Calculated properties

## In2Al2P3As in P-4m2, +3% uniaxial strain along [110]
HSE06 results
cell volume per atom: 23.8 A^3/atom

## BiNa$_2$Cs in Pmmn
PBEsol results
cell volume per atom: 39.9 A^3/atom

## Ru$_2$V in Immm, (100) plane strained biaxially by -1.6%
MACE-MPA-0 (machine-learned potential) results
cell volume per atom: 13.6 A^3/atom

## Si$_2$C$_3$ in I-4m2
TM results
cell volume per atom: 9.3 A^3/atom

## GaInZrHf in P4mm
TPSS results
cell volume per atom: 19.8 A^3/atom

## Sr2Ru4Ge2AsP in Amm2
r2SCAN+SOC results
cell volume per atom: 18.9 A^3/atom

## zinc blende CoN, under uniaxial strain of -4.5% in the [110] direction
TM results
cell volume per atom: 9.3 A^3/atom

## IrNaTe$_2$ in P6$_3$/mmc, (0001) plane strained biaxially by -1.5%
LDA results
cell volume per atom: 24.7 A^3/atom

## Al$_2$In$_4$AsSb$_5$ in P3m1
HSE06 results
cell volume per atom: 32.0 A^3/atom

## Cu$_2$AuZn$_5$ in I4/mmm
r²SCAN results
cell volume per atom: 13.7 A^3/atom

## Mg$_4$AsPN$_6$ in Cm
r2SCAN+D3(BJ) results
cell volume per atom: 11.2 A^3/atom

## Al$_5$Cu$_2$Ru$_3$ in P2/m
PBEsol results
cell volume per atom: 13.1 A^3/atom

## Ta$_2$Si in I4/mcm
PBEsol results
cell volume per atom: 15.8 A^3/atom

## Sn5GeSi4C2 in Cm, +1% biaxial strain in the (001) plane
r²SCAN results
cell volume per atom: 22.1 A^3/atom

## CoB in Cmcm
revTPSS results
cell volume per atom: 7.6 A^3/atom
experimental value: CoB (Pnma): volume 7.86 Å³/atom (diffraction)

## MoB$_2$ in P6$_3$/mmc
PET-OMat-S (machine-learned potential) results
cell volume per atom: 9.2 A^3/atom
experimental value: MoB2 (P6/mmm): volume 8.14 Å³/atom (diffraction)